Ce4NS3Cl3 (space group Cmc21) was studied in r2SCAN, where its volume equals 24.0 Å³ per atom.

Te2SO7 (space group Pmn2_1, orthorhombic) was studied in r²SCAN+rVV10, where its volume equals 13.7 Å³ per atom. In experiments on it, the volume is 14.33 Å³/atom (diffraction).

Sr4FeRuO8 (space group Cmmm) was studied in r²SCAN+U, where its volume equals 13.7 Å³ per atom.

Within r²SCAN+rVV10, In2TeS5 (space group P1, triclinic) is found to have a volume of 27.6 Å³ per atom.

LiGaO2 (space group Pna2_1, orthorhombic) was studied in r2SCAN, where its volume equals 10.7 Å³ per atom. Experimentally, it has a volume of 10.75 Å³/atom (diffraction).

ScSnNbO6 (space group P42nm) was studied in r2SCAN, where its volume equals 12.0 Å³ per atom.

γ-GeSe (space group P63mc) was studied in r²SCAN+rVV10, where its volume equals 23.7 Å³ per atom. Measurements on GeSe (Pnma) find a volume of 22.57 Å³/atom (diffraction).

Within r²SCAN+rVV10, BaSrAs2 (space group P-62m, hexagonal) is found to have a volume of 33.3 Å³ per atom.